[HSE06] rhombohedral Co4P4Se3S (R3), +3% equibiaxial strain in (11-20): length of lattice vector c = 9.866 Å, calculated density = 5.927 g/cm3, mean distance to the closest neighbouring atom = 2.260 Å, minimum first-shell coordination distance d_min of Se = 2.269 Å, maximum distance from Se to its first-shell neighbors = 2.418 Å, out-of-plane strain normal to (11-20) = -1.149 %
[HSE06] monoclinic BiAuTe (C2/c), +2.4% equibiaxial strain in (001) (remark: doubtful: two programs disagree under PBEsol): length of lattice vector c = 12.71 Å
[r2SCAN] tetragonal RuTa (P4/mmm), +1% equibiaxial strain in (100): length of lattice vector c = 3.431 Å, calculated density = 14.68 g/cm3, mean distance to the closest neighbouring atom = 2.756 Å, minimum first-shell coordination distance d_min of Ru = 2.756 Å, maximum distance from Ru to its first-shell neighbors = 3.431 Å, out-of-plane strain normal to (100) = -0.933 %; vs experiment: unstrained RuTa (L1_0, P4/mmm): density = 14.83 g/cm³; unstrained RuTa (P4/mmm): a = 3.02, c = 3.37 Å (diffraction)
[r2SCAN] tetragonal CoRu5Ta2 (P4/mmm), -1.5% equibiaxial strain in (100): length of lattice vector c = 7.526 Å, calculated density = 13.77 g/cm3, mean distance to the closest neighbouring atom = 2.652 Å, minimum first-shell coordination distance d_min of Ru = 2.632 Å, maximum distance from Ru to its first-shell neighbors = 2.754 Å, out-of-plane strain normal to (100) = 1.843 %